PtSnSe4, freestanding sheet, using the SnPtS4 cell parameters by rSCAN => ionisation energy 5.40 eV
Mg4PCl5 (space group P-62m, No. 189) by DFT-PBE => compression modulus 33 GPa
ZnMgNa2As2 (space group P-4m2, No. 115), (001) plane strained biaxially by -2% by DFT (LDA) (remark: without LO-TO splitting) => highest optical phonon frequency at Γ 334 1/cm
InSb3Te6, freestanding sheet by PBEsol+D3 (remark: doubtful) => electron affinity (EA) 4.66 eV
WSSe, sheet, +4% uniaxial strain along a shortest lattice vector by GFN1-xTB (tight binding) (remark: doubtful) => hole effective mass (harmonic mean over directions) 0.710 m_e
PdPtCo2 (space group P4mm, No. 99) by SevenNet-l3i5 (machine-learned potential) => compression modulus 176 GPa
AlBr3, freestanding sheet, using the IrBr3 cell parameters by DFT-PBEsol => average nearest-neighbour interatomic distance 2.500 Å, thickness between the outermost atoms 2.875 Å, avg. NN distance at the Al site (6 neighbors) 2.500 Å
chalcopyrite InLiSe2 by DFT-r2SCAN => cell parameter a 5.987 Å, unit-cell parameter c 11.73 Å, volumetric mass density 4.417 g/cm³, average nearest-neighbour interatomic distance 2.563 Å; vs expt.: a = 5.807, c = 11.81 Å (powder); InLiSe2 (orthorhombic, Pna21): density = 4.47 g/cm³
Cu5In3O4 (space group Cm, No. 8), external pressure of 7.5 GPa by DFT-r2SCAN => mean atomic volume 14.5 Å3/atom
AlInO3 (space group R32, No. 155), uniaxially strained by +0.75% along [0001] by DFT-PBEsol => cell parameter a 5.183 Å, unit-cell parameter c 13.71 Å, volumetric mass density 5.928 g/cm³, average nearest-neighbour interatomic distance 1.976 Å, d_min(Al–first shell) 1.927 Å, distance from Al to its farthest first-shell neighbor 1.987 Å
VMnSb2Br2 (space group Pm, No. 6) by DFT-PBEsol => formation energy per atom -0.22 eV per atom
Ta3N5 (space group Imm2, No. 44), (001) plane strained biaxially by +3% by HSE06@PBE => calculated electronic band gap 2.46 eV
Sr4Al2TaNbO12 (space group I4/mmm) by DFT-PBE => mean atomic volume 12.3 Å3/atom
Cu5YBa2S6 (space group C2/m, No. 12), (100) plane strained biaxially by +1.5% by DFT-PBE => cell parameter a 13.69 Å, b 4.111 Å, unit-cell parameter c 10.41 Å, volumetric mass density 4.957 g/cm³, average nearest-neighbour interatomic distance 2.458 Å, d_min(Y–first shell) 2.761 Å
rocksalt ScSb (space group Fm-3m, No. 225), uniaxially strained by +2% along [001] by SevenNet-0 (machine-learned potential) (remark: without LO-TO splitting) => highest optical phonon frequency at Γ 139 1/cm
AgNaIBr (space group R3m, No. 160) by DFT-PBE (remark: doubtful) => wavenumber of the lowest-lying optical phonon at the Brillouin zone centre (negative if imaginary) 35.59 1/cm
InAuSe2 (space group P3m1, No. 156) by DFT-PBE => cell parameter a 4.364 Å, volumetric mass density 6.503 g/cm³, average nearest-neighbour interatomic distance 2.612 Å
Sr2ZrTiO6 (space group I4/m), +1% uniaxial strain along [001], other dimensions held by DFT-r2SCAN (remark: without LO-TO splitting) => highest optical phonon frequency at Γ 806 1/cm
Ga2InN3 (space group Cm, No. 8), (100) plane strained biaxially by +2% by DFT-PBE => hole effective mass (harmonic mean over directions) 0.171 m_e, total energy per atom referenced to zero strain 8.540 meV per atom, direction-averaged in-plane stress σip (positive for tension) 5.217 GPa
NiPt2Co (space group Cmmm, No. 65) by PET-OMat-S (machine-learned potential) (remark: not the ground state) => formation energy per atom -0.09 eV per atom
Sn3Cu12Sb (space group Pmm2, No. 25), (001) plane strained biaxially by +1.5% by DFT-PBE (remark: doubtful) => total energy per atom referenced to zero strain 2.992 meV per atom
Ag7CuO4 (space group R-3m, No. 166) by DFT-PBE (remark: doubtful: it includes the strain energy of another functional's geometry) => formation energy per atom -0.11 eV per atom
PdFe2MnB2 (space group Cmm2, No. 35), (100) plane strained biaxially by +2% by DFT-PBEsol => density of states within about 0.4 eV of the Fermi energy 0.785 states/eV per atom, spin polarization ratio near the Fermi energy -2.79 %, highest spin moment of any atom 2.102 Bohr magnetons, direction-averaged in-plane stress σip (positive for tension) 8.225 GPa
Ti5Si3C (space group P6_3/mcm, No. 193), (0001) plane strained biaxially by +0.5% by CHGNet 0.3.0 (machine-learned potential) => total energy per atom referenced to zero strain 0.548 meV per atom, direction-averaged in-plane stress σip (positive for tension) 1.176 GPa